| Crystal | Symmetry | Case | experiment | Method | Magnetic moment [Bohr magnetons per atom] |
|---|---|---|---|---|---|
| MgCrIn4Se8 (magnesium chromium indium selenide) | R3m | - | - | HSE12s | 0.3 |
| RuCo2Ni2 | C2/m | - | - | vdW-DF2 | 0.9 |
| Rb2UBr6 (rubidium uranium bromide) | Fm-3m | (001) biaxial strain, ε_∥ = +4.5%, ε_⊥ = 0 | - | r²SCAN | 0.2 |
| Tl2MnSnTe4 (thallium manganese tin telluride) | I-42m | - | - | rSCAN | 0.0 |
| ZnLa2MnO6 | R-3 | - | - | vdW-DF-cx | 0.3 |
| Mn-Pt-Cd compound MnPt4Cd3 | Pmmm | - | - | HSE | 0.6 |
| Co-Ni compound CoNi3 | P4/nmm | - | CoNi3 (alloy, Fm-3m): saturation moment per atom = 0.9625 μB (magnetic induction) | optB88-vdW | 0.9 |
| BaMnWO6 | P312 | - | - | DSH | 0.3 |